With SG4, we obtain for Bi$_{2}$Sb$_{2}$Se$_{3}$Te$_{3}$ (Pm) a volume of 28.4 Å³ per atom.
With PBEsol+SOC, we obtain for CoNb (R-3m) a theoretical energy gap of 0.00 eV.
Calculations on Zr2Ti4GeAs2 (Amm2) (at 3 GPa) with LAK yield a mean density of states in a window of roughly ±0.2 eV centred on E$_{F}$ of 0.396 states/eV per atom.
Calculations on Mg$_{5}$SnSe$_{4}$Te$_{2}$ (P3m1) with LDA yield a theoretical E$_{g}$ (direct) of 1.247 eV.
With rev-vdW-DF2, we obtain for NiFeSe (P-3m1) a ΔE$_{f}$ of -0.09 eV per atom.
Calculations on ε-Ti$_{2}$N (P4$_{2}$/mnm) with PBEsol yield a volume of 12.0 Å³ per atom. When it is measured, the volume is 12.37 Å³/atom (diffraction).
With PBEsol, we obtain for TaRbI$_{6}$ (R-3m) (remark: doubtful: it relaxed to a cell whose proportions differ from the given one's by over 8%) a theoretical E$_{g}$ (direct) of 0.903 eV.
With PET-OMat-S (machine-learned potential), we obtain for CdCu$_{2}$GeS$_{2}$Te$_{2}$ (P1) a polycrystalline shear modulus in the Voigt-Reuss-Hill approximation of 20.71 GPa, an E$_{VRH}$ of 54.81 GPa, an ω$_{max}$(Γ) of the simulation cell of 307.0 1/cm, an energy per atom referenced to the Fmm2 atomic arrangement of 13.23 meV/atom, a Hill-averaged Poisson ratio of 0.324 and a longitudinal wave velocity of the polycrystalline aggregate of 3.864 km s⁻¹.
With PET-OMAD-S (machine-learned potential), we obtain for Ta$_{3}$Si$_{4}$Ge$_{2}$ (C2) a minimum optical phonon frequency ω$_{min}$ at the Γ point (imaginary modes negative) of 108.8 1/cm.
With r²SCAN+D3(BJ), we obtain for RuO$_{4}$ (C2/c) ((100) plane strained biaxially by -3%, remaining dimensions unchanged) a nearest-neighbor distance averaged over all atoms of 1.688 Å, a shortest Ru–neighbor distance in the first coordination shell of 1.687 Å and a maximum distance from Ru to its first-shell neighbors of 1.688 Å.
Calculations on PtAgCu2Al6 (P3m1) with LDA yield a volume of 15.3 Å³ per atom.
Calculations on ZnCoTi$_{6}$ (I4/mmm) with PET-OMat-S (machine-learned potential) yield a ΔE$_{f}$ of -0.12 eV per atom.